Calculated properties

compound & space group & observed & theory & calculated band gap [eV] \\
\hline
Sr4SnO6 & R-3c, #167 & - & HSE06 hybrid DFT & 4.7 \\
Cu8RhB8C31N32 & P1 & - & HSE06 hybrid DFT & 2.3 \\
1T-ZrS2 & - & band gap = 1.7 eV (1T) & DD-r²SCANH with spin-orbit coupling & 1.9 \\
Ga24ZrSi5O48 & P2/m & - & r²SCANh & 4.3 \\
NiSO4 & Cmcm, #63 & - & HSE06 hybrid DFT & 5.1 \\
Rb2Sn2O3 & R-3m, #166 & - & G0W0 with spin-orbit coupling & 2.4 \\
MgSb4Te7 & P-3m1, #164 & - & HSE06 hybrid DFT & 0.6 \\
Zn32PoO16S15 & I-4, #82 & - & r²SCANh & 1.8 \\
ZnGeTeO6 & P42nm & - & an optimally tuned hybrid with spin-orbit coupling & 3.5 \\
RuAsS & P21 & RuAsS (arsenopyrite type, P21/c): optical gap = 1.2 eV (298 K, approximate, diffuse reflectance) & HSE06 hybrid DFT & 0.8 \\
KSbP2S6 & P21, #4 & band gap = 2.9 eV (powder, 295 K, UV-vis diffuse reflectance) & HSE06 hybrid DFT & 3.1 \\
Mg3HgS4 & I-42m, #121 & - & r²SCAN+rVV10 & 2.6 \\
α-LiGaO2 & R-3m, #166 & LiGaO2 (Pna21): band gap = 5.6 eV (powder, optical band gap) & HSE06+D3 & 6.2 \\
Ru3Pt & P-6m2, #187 & - & r2SCAN meta-GGA & 0.0 \\
NiAsO3 & P1, #1 & - & HSE06 hybrid DFT & 4.2 \\
Na2AuSb & Cmcm, #63 & - & G0W0 with spin-orbit coupling & 0.7 \\